Computed values

[SevenNet-0 (machine-learned potential)] cubic Sc₆Y₂N in #225: bulk modulus = 57 GPa
[HISS] cubic GaSrBa in #216: bulk modulus = 19 GPa
[DFT-PBEsol] tetragonal ordered Hf₁.₅Ti₀.₅Pd in #99: bulk modulus = 150 GPa
[DFT-PBEsol] orthorhombic magnesium sulfate (MgSO₄) in #63, at 2.5 GPa: bulk modulus = 84 GPa; vs experiment: MgSO4 (Cmcm): bulk modulus = 64.11 GPa (neutron powder diffraction to 6.4 GPa at room temperature)
[DFT-PBEsol] tetragonal CaMg₂NBi in #123: bulk modulus = 70 GPa
[DFT-PBEsol] rhombohedral Al₅NP₃As in #160: bulk modulus = 91 GPa
[PET-OMAD-S (machine-learned potential)] Y3InAg2 in P-3m1: bulk modulus = 66 GPa
[PET-MAD-S 1.6 (machine-learned potential)] GaAl2PBi2 in Imm2: bulk modulus = 51 GPa
[PET-OMAD-S (machine-learned potential)] Ga5As3Se3 in Pmm2: bulk modulus = 44 GPa
[DFT (r2SCAN)] Ti2TaAl5 in I4/mmm: bulk modulus = 131 GPa
[SevenNet-0 (machine-learned potential)] orthorhombic B₄AlSb₃As₂ in #44: bulk modulus = 96 GPa
[DFT-PBEsol] NaPtPO4 in I4/mcm: bulk modulus = 39 GPa